DFT results

rhombohedral Zr2Pt2Zn15 [R-3m]
functional: r2SCAN meta-GGA
volume: 15 Å³ per atom

orthorhombic V12RhSn3 [Pmmm]
functional: r2SCAN meta-GGA
volume: 15 Å³ per atom

orthorhombic Ta2IrB2 [Immm]
functional: r2SCAN meta-GGA
volume: 12 Å³ per atom

hexagonal Fe5Ge2 [P63cm]
functional: r2SCAN meta-GGA
volume: 13 Å³ per atom

monoclinic Zn(NH3)2(NH2)Br [P21/c]
functional: r²SCAN+rVV10
volume: 10 Å³ per atom

monoclinic Ba4AgIn [C2/c]
functional: r2SCAN meta-GGA
volume: 47 Å³ per atom

monoclinic Y2Sc4Ga3C3 [C2/c]
functional: r2SCAN meta-GGA
volume: 18 Å³ per atom

tetragonal ZrTi2V [P4/mmm]
functional: r2SCAN meta-GGA
volume: 18 Å³ per atom

hexagonal Cs4I2O9 [P63/mmc]
functional: r2SCAN meta-GGA
volume: 21 Å³ per atom

orthorhombic RbMnThS3 [Cmcm]
functional: r²SCAN+rVV10
volume: 26 Å³ per atom

orthorhombic Cs2KInBi2 [Ibam]
functional: r²SCAN+rVV10
volume: 44 Å³ per atom

orthorhombic Zr6Co2Pd [Immm]
functional: r2SCAN meta-GGA
volume: 19 Å³ per atom

Ce4C4Br3 [P-1]
functional: r2SCAN meta-GGA
volume: 23 Å³ per atom

rhombohedral Rb8AuI4Cl3 [R-3m]
functional: r²SCAN+rVV10
volume: 42 Å³ per atom

orthorhombic Sr2NdCu2GaO7 [Ima2]
functional: r²SCAN+U
volume: 13 Å³ per atom

TiFeNiGa [F-43m]
functional: r2SCAN meta-GGA
volume: 12 Å³ per atom

monoclinic LaAg2BiS4 [P2/m]
functional: r2SCAN meta-GGA
volume: 23 Å³ per atom

Rh2Al [Pnma]
functional: r2SCAN meta-GGA
volume: 14 Å³ per atom

orthorhombic RhPSe [Pmn21]
functional: r2SCAN meta-GGA
volume: 17 Å³ per atom

triclinic Pb4Hf2Nb2O13 [P1]
functional: r2SCAN meta-GGA
volume: 15 Å³ per atom

hexagonal ScMgAu [P63/mmc]
functional: r2SCAN meta-GGA
volume: 20 Å³ per atom

orthorhombic BaSnS2 [Pnma]
functional: r²SCAN+rVV10
volume: 30 Å³ per atom
lab value: BaSnS2 (P21/c): volume = 28.57 Å³/atom (diffraction)

orthorhombic Rb5SiAs3 [Pnma]
functional: r²SCAN+rVV10
volume: 34 Å³ per atom
lab value: volume = 34.55 Å³/atom (diffraction)

monoclinic RbAuSiS3 [C2/m]
functional: r²SCAN+rVV10
volume: 27 Å³ per atom